Computed values

At the DFT-r2SCAN level, rhombohedral ordered Ga0.2Al0.8P0.2Sb0.8 (R3m) (+2% isotropic strain within the (0001) plane) (remark: without LO-TO splitting) shows a highest zone-center phonon frequency of 417 cm⁻¹.
At the DFT-PBEsol level, tetragonal scheelite bismuth vanadium tetraoxide (I41/a) (uniaxial strain ∥ [001]: +2%) shows a lowest optical phonon at the zone centre (negative if imaginary) of 64.92 cm⁻¹, a mean electronic relative permittivity of 7.106, a long-wavelength refractive index (mean over directions) of 2.666 and a birefringence (extraordinary less ordinary index) of -0.228. In the lab, unstrained BiVO4 (phase not stated) shows a refractive index of 2.45 (at 670 nm, mean index).
At the DFT-HSE06 level, monoclinic Cs2Li2SnO4 (C2/m) (lattice fixed to that of Rb2Li2SnO4) shows a calculated band gap of 4.94 eV.
At the DFT-PBEsol level, triclinic ordered Na0.75Li0.25HTe (P1) (remark: without LO-TO splitting) shows a highest zone-center phonon frequency of 2022 cm⁻¹.
According to DFT-PBEsol, orthorhombic Sc2S2Se (Immm) has a static dielectric constant of 20.6.
According to DFT-r2SCAN, monoclinic Y2Ga2AlBAs6 (C2) has a mean electron effective mass of 0.25 electron masses.
According to DFT-r2SCAN, monoclinic Cs3KRb2Au3I3 (Cm) has a mean distance from the I site to its 6 nearest neighbours of 3.734 Å.
According to rVV10, rhombohedral MgTe (magnesium telluride) (R-3m) (uniaxial strain ∥ [11-20]: -1%) has a volume of 33.3 Å³ per atom. In experiments on unstrained MgTe (P63mc), the volume is 32.42 Å³/atom (diffraction).
According to DFT-HSE06, monoclinic ordered WSe0.5STe0.5 (Cm) has a calculated band gap of 0.90 eV.
According to DFT-r2SCAN, rhombohedral Pb3SnS4 (R-3m) (P = 2 GPa) has a volume of 25.3 Å³ per atom.
According to PET-OMat-S (machine-learned potential), orthorhombic AgAuSn8 (C222) (-2% isotropic strain within the (100) plane) has an energy relative to the unstrained cell of 3.765 meV/atom and a mean in-plane stress, positive in tension of -1.131 GPa.
According to DFT-r2SCAN, tetragonal Cd2ZnSeTe2 (I-4m2) has a calculated smallest direct gap of 1.083 eV.
According to WC, GaAlB2N4 (Amm2) has a mean electron effective mass of 0.49 electron masses.
At the DFT-PBEsol level, tetragonal GaBP2 (P-4m2) (uniaxial strain ∥ [100]: +0.8%) shows an energy relative to the unstrained cell of 0.581 meV/atom and a uniaxial stress, positive in tension of 1.652 GPa.
At the DFT-PBEsol level, tetragonal Ag2SbAlSe4 (I-4) shows a hole mass (harmonic mean over directions) of 0.534 m_e.
At the DFT-HSE06 level, MgLi2SiSe4 (Pmn21) (remark: doubtful) shows a hole mass (harmonic mean over directions) of 0.913 m_e.
At the DFT-r2SCAN level, rhombohedral PbHg2ZnS4 (R3m) shows a volume of 26.2 Å³ per atom.
According to evGW0@r2SCAN, Ca4Zn2SbAsBi2 (Cm) has a calculated band gap of 0.89 eV.
According to DFT-PBEsol, trigonal CoAgSn2 (P-3m1) has a volume of 19.1 Å³ per atom.
At the PET-OMat-S (machine-learned potential) level, ScRhPtZn (F-43m) shows a formation energy of -0.87 eV per atom.
According to DFT-PBEsol, rhombohedral CdTlAs3O6 (R3) has a mean electron effective mass of 0.87 electron masses.
According to rVV10, monoclinic ordered BiSeI0.5Cl0.5 (Cm) has a mean electron effective mass of 0.36 electron masses.
According to DFT-PBEsol, MAX-phase Ti2GeC (remark: without LO-TO splitting) has a highest zone-center phonon frequency of 646 cm⁻¹.
According to r2SCAN+SOC, monoclinic ordered Cs0.5Rb0.5GaS2 (C2) (remark: doubtful) has a mean electron effective mass of 0.33 electron masses.
According to DFT-r2SCAN, monoclinic AlB3P4 (Cm) (-0.8% isotropic strain within the (010) plane) has a longest distance from P to its first shell of neighbours of 2.284 Å and a strain normal to the (010) plane of 0.273 %.
At the DFT (LDA) level, tetragonal ZrAu2 (I4/mmm) shows a volume of 17.8 Å³ per atom.
According to DFT-PBEsol, zinc-blende gallium mononitride (ε_biax = +2.4% in the (110) plane, all other strains zero) has a lowest optical phonon at the zone centre (negative if imaginary) of 484.9 cm⁻¹, a mean electronic relative permittivity of 6.316 and a long-wavelength refractive index (mean over directions) of 2.513. In experiments on unstrained GaN (zinc blende, F-43m), the electronic permittivity is 5.35 (single crystal, 300 K). In experiments on unstrained GaN (zincblende, F-43m), the refractive index is 2.5 (at 413 nm).
At the DFT-PBEsol level, tetragonal Mg3Pt2Au (P4/mmm) (ε_biax = +1.5% in the (110) plane, all other strains zero) shows a lowest optical phonon at the zone centre (negative if imaginary) of 55.46 cm⁻¹.
According to DFT-HSE06, trigonal MgNdCo2P2 (P-3m1) has a net magnetic moment of 0.56 μB per atom.
According to DFT-r2SCAN, trigonal Ta2Mo (P-3m1) has a resistivity at 300 K of 15.5 μΩ cm.
According to DFT-HSE06, triclinic Na2InYIBr5 (P1) (lattice fixed to that of Na2InSbIBr5) has a calculated band gap of 3.95 eV.
According to MACE-MPA-0 (machine-learned potential), orthorhombic ordered YCo2Al0.5Ga1.5 (Amm2) (remark: without LO-TO splitting) has a highest zone-center phonon frequency of 349 cm⁻¹.